Formula, Space group, Case, Method, Remark, Result, experimental value
ordered Mg0.5Cd0.25Zn0.25O, R3m, -, DFT (r2SCAN), -, lowest optical phonon at the zone centre (negative if imaginary) 99.23 cm⁻¹; mean electronic relative permittivity 4.059; long-wavelength refractive index (mean over directions) 2.015; birefringence (extraordinary less ordinary index) -0.011, -
ordered In0.75Al0.25P, Pm, -, DFT (PBEsol), -, lowest optical phonon at the zone centre (negative if imaginary) 51.23 cm⁻¹, -
L12 Ir3Ti, Pm-3m, P = 2 GPa, hybrid DFT (HSE06), -, lowest optical phonon at the zone centre (negative if imaginary) 137.4 cm⁻¹, -
NiCu2, Cmcm, -, EAM (force field), -, volume 12 Å³ per atom, -
CuHg2InTe4, I-42m, -, DFT-LDA, -, formation energy -0.2 eV per atom, -
As2SnZn, R3m, -, PET-MAD-S 1.6 (machine-learned potential), without LO-TO splitting, highest zone-center phonon 238 cm⁻¹, -
CaZn3Al, I4mm, -, DFT (r2SCAN), -, volume 19 Å³ per atom, -
Ir3Nb, Pm-3m, "[110] axis strained by +3%, remaining dimensions unchanged", DFT (r2SCAN), -, mean distance to the nearest neighbour 2.757 Å; shortest distance from Ir to its first shell of neighbours 2.757 Å; longest distance from Ir to its first shell of neighbours 2.840 Å, -
Cu4ZrS4, I-42m, -, MACE-MPA-0 (machine-learned potential), -, shear modulus (Hill average) 35.66 GPa; Young's modulus (Hill average) 91.27 GPa; elastic constant C11 119.6 GPa; elastic constant C12 42.40 GPa; elastic constant C13 48.27 GPa; elastic constant C33 104.7 GPa, -
Mg3Nb2O8, C2/m, -, HISS, -, calculated smallest direct gap 7.097 eV; shear modulus (Hill average) 59.99 GPa; Young's modulus (Hill average) 154.4 GPa; Poisson's ratio (Hill average) 0.287; longitudinal speed of sound in a polycrystal 6.884 km/s; transverse speed of sound in a polycrystal 3.761 km/s, -
GaTi2, Immm, -, PET-OMAD-S (machine-learned potential), -, formation energy -0.4 eV per atom, "GaTi2 (P63/mmc): formation enthalpy = -117 kJ/mol (give or take 0.015, by high-temperature direct synthesis calorimetry)"
HfN6TiZr4, P4mm, -, DFT (PBEsol), -, formation energy -1.9 eV per atom, -
MnNb2Ti, Immm, -, DFT (PBEsol), -, transverse speed of sound in a polycrystal 2.810 km/s; elastic Debye temperature 378.9 K, -
Al3As2N, I-4m2, +3% isotropic strain within the (001) plane, revM11, -, calculated band gap 6.1 eV, -
CMgN2, R-3m, P = 16 GPa, DFT (r2SCAN), -, calculated band gap 3.9 eV, -
Au3CaSi6Sr2, C2/m, -, DFT (r2SCAN), -, formation energy -0.3 eV per atom, -